Simulation summary

[PBEsol+D3(BJ)] tetragonal perovskite SrCsCl₃: heat of formation = -2.7 eV atom⁻¹
[LDA] In₂ZnS₄, neutral Vac_Zn in a sheet, 28-site supercell (remark: doubtful): E_vac − EF = 6.8 eV
[HSE] pyrite-type PbO₂, Ir_Pb, substitution level 1/8 (remark: doubtful: the moment doesn't fit the electron count, so bands are partly filled on this k-mesh): calculated energy gap between occupied and unoccupied states = 0.000 eV, total magnetization of the cell = 1.25 μB, max. atomic spin moment ms = 0.783 μB
[rVV10] β-TeI, two-dimensional structure, 2-layer slab: calculated min. direct gap = 0.766 eV; vs observed: bulk TeI (P-1): band gap 1.1 eV (300 K, thermal activation)
[r²SCAN] BaHg2 (Imma), Zn substituting for Hg, 1 in 16: lattice parameter a = 5.153 Å, b = 8.149 Å, lattice parameter c = 8.911 Å, mean distance between the dopant and its 10 nearest neighbours = 3.361 Å, volume change per atom = -0.975 %
[GGA-PBEsol] AgMo₅ (C2/m) (remark: without LO-TO splitting): top zone-centre optical mode = 270 cm-1
[GGA-PBEsol] HgCd₂SSe₂ (P3m1), Te_Se (next to 1 Cd and 3 Hg), substitution level 1/8: calculated energy gap between occupied and unoccupied states = 0.000 eV
[HSE] BiPd₂ (P-62m), Ni_Pd (13-fold site), substitution level 1/18: ΔE_sub = 1.2 eV
[MS-B86bl] Au₄MnHf (P4/mmm): magnetic moment per atom = 0.7 Bohr magnetons per atom
[GGA-PBEsol] RbLuO2 (P63/mmc): heat of formation = -2.8 eV atom⁻¹
[r²SCAN] Sr2Rh4CuSb3 (C222), Co substituting for Rh (site 1 of 3), 1 in 12: near-Fermi-level density of states (DOS, window half-width ≈ 0.4 eV) = 0.600 states/eV per atom, degree of spin polarisation around EF = 3.33 %, total magnetization of the cell = 1.88 μB, max. atomic spin moment ms = 1.489 μB
[r²SCAN] Pt₄Ni₂Fe₃ (Imm2) (remark: doubtful: it includes the strain energy of another functional's geometry): heat of formation = -0.3 eV atom⁻¹
[GGA-PBEsol] Sn₂CdAs₂(11-20) (R-3m), 6.1 Å thick layer: near-Fermi-level density of states (DOS, window half-width ≈ 0.2 eV) = 0.397 states/eV per atom
[r²SCAN] Sc₄GeS₃(1 0 0) (I4/mmm), 10.5 Å thick layer: surface energy σ = 0.7 J m⁻²
[r²SCAN] BeGeSb2 (I-42d): heat of formation = 0.0 eV atom⁻¹
[PBEsol+DMFT] ZrMnPt2 (P4/mmm): highest long-lived on-site d-electron moment in the paramagnetic (PM) phase = 3.173 μB, instantaneous d-shell moment (maximum over sites) = 3.416 μB
[PET-OMat-S (machine-learned potential)] Al₄InP₂As₃ (Cm): bulk elastic modulus = 68 GPa
[GGA-PBEsol] TiNiCu2 (P21/m), (010) surface, 3.8 Å film: calculated band gap = 0.0 eV
[HSE] KCNSe (P2₁/c): lattice parameter a = 4.613 Å, b = 7.829 Å, lattice parameter c = 12.11 Å
[HSE] Ga₄V₂Zr (I4/mmm), Hf_Zr, substitution level 1/4: near-Fermi-level density of states (DOS, window half-width ≈ 0.4 eV) = 0.310 states/eV per atom
[GGA-PBEsol] NiBaGe(0 0 1) (Cmce), 3.9 Å thick layer: ionization energy = 4.2 eV
[r²SCAN] V₃Ti(1 0 0) (P4/nmm), 6.0 Å thick layer: near-Fermi-level density of states (DOS, window half-width ≈ 0.2 eV) = 1.438 states/eV per atom
[PET-OMAD-S (machine-learned potential)] CuYMg₁₁ (C2/m), neutral Y_Cu, 52-atom cell, chemical potentials of the pure elements: formation enthalpy = 1.2 eV
[DD-r2SCANH] 2H-WSe2 (P63/mmc): calculated widest band gap in the vicinity of the Fermi level = 1.480 eV, calculated energy gap between occupied and unoccupied states = 1.480 eV; vs observed: band gap 1.2 eV (indirect)
[GGA-PBEsol] GaIn₃Sc₂N₆ (P3m1): calculated widest band gap in the vicinity of the Fermi level = 1.383 eV, calculated energy gap between occupied and unoccupied states = 1.383 eV
[GGA-PBEsol] AlMg₂NaS₄ (I-42m) (remark: without LO-TO splitting): top zone-centre optical mode = 438 cm-1
[LDA] GaInAg₂Y₄ (R-3m): near-Fermi-level density of states (DOS, window half-width ≈ 0.4 eV) = 0.801 states/eV per atom
[HSE] Cr₃KO₈ (P-1): lattice parameter a = 5.143 Å, b = 5.143 Å, lattice parameter c = 7.763 Å
[r2SCAN+D3(BJ)] VTi₂Se₆ (C2/m): magnetic moment per atom = 0.2 Bohr magnetons per atom
[HSE] ZrYP₂(11-20) (R-3m), 13.3 Å thick layer: near-Fermi-level density of states (DOS, window half-width ≈ 0.2 eV) = 0.361 states/eV per atom
[LDA] Al₂Cu₄Co (R-3m): near-Fermi-level density of states (DOS, window half-width ≈ 0.4 eV) = 0.549 states/eV per atom, degree of spin polarisation around EF = -3.42 %, max. atomic spin moment ms = 0.142 μB
[r²SCAN] Y₃C₂ (R-3m): near-Fermi-level density of states (DOS, window half-width ≈ 0.2 eV) = 0.262 states/eV per atom